crystal & symmetry & functional & remark & calculated band-gap energy [eV] & measured \\
\hline
RbNaPaBr$_{6}$ & P$\bar{3}$1c, No. 163 & HSE & - & 3.39 & - \\
K$_{2}$(N$_{3}$)Br & P4/mbm, No. 127 & r²SCAN & - & 4.42 & - \\
CsSrVO$_{4}$ & P2$_{1}$/m, No. 11 & HSE & - & 5.67 & - \\
Ag2Pb2US6 & C2/m & HSE & - & 1.69 & - \\
Sc$_{2}$Mg$_{5}$Zr & I4/mmm, No. 139 & r²SCAN & - & 0.00 & - \\
Cu$_{2}$ZrTe$_{2}$Se & C2/m, No. 12 & HSE & - & 0.26 & - \\
GaS$_{2}$ & P$\bar{1}$, No. 2 & HSE & - & 2.17 & - \\
Li$_{3}$NiAl$_{2}$O$_{6}$ & P$\bar{1}$, No. 2 & HSE & - & 2.52 & - \\
Rb2TiSb2Se6 & C2/m & r2SCAN+rVV10 & - & 0.63 & - \\
C$_{7}$H$_{3}$NO$_{4}$Zn & Pna2$_{1}$, No. 33 & HSE & - & 4.64 & - \\
Rb$_{2}$YGaSi$_{4}$O$_{12}$ & C2/c, No. 15 & HSE & - & 6.00 & - \\
β1-Mg$_{3}$In & - & r²SCAN & - & 0.00 & Mg3In (AuCu3 type, Pm-3m): band gap = 0 eV (a metal, no gap) \\
Ni3Se4 & P-1 & r²SCAN & - & 0.00 & Ni3Se4 (C2/m): band gap = 0 eV (metallic, no gap) \\
Ba & Fm$\bar{3}$m, No. 225 & r²SCAN & - & 0.00 & Ba (phase not stated): band gap = 0 eV (metallic, no gap) \\
Na$_{3}$BiSc$_{2}$Se$_{6}$ & C2/m, No. 12 & r²SCAN & - & 2.26 & - \\
Ba$_{3}$CaLa$_{2}$Cu$_{6}$O$_{13}$ & Cm, No. 8 & HSE & - & 2.47 & - \\
CsErCuSe3 & Cmcm & r2SCAN+rVV10 & 4f levels left out & 0.00 & - \\
PuTcF7 & P21 & r2SCAN+U & - & 1.09 & - \\
C$_{9}$H$_{9}$N$_{3}$O$_{2}$S$_{2}$ & P$\bar{1}$, No. 2 & r2SCAN+rVV10 & - & 3.46 & - \\
CaMnIn$_{4}$S$_{8}$ & R3m, No. 160 & HSE & - & 0.77 & - \\
Rb$_{2}$YScSe$_{4}$ & P2/m, No. 10 & HSE & - & 2.47 & - \\
Dy5Tc2O12 & C2/m & HSE & 4f levels left out & 1.20 & - \\
K$_{4}$GeSiSe$_{6}$ & P1, No. 1 & HSE & - & 2.77 & - \\
Rb$_{2}$CuCl$_{2}$F$_{2}$ & Immm, No. 71 & r²SCAN & - & 0.83 & - \\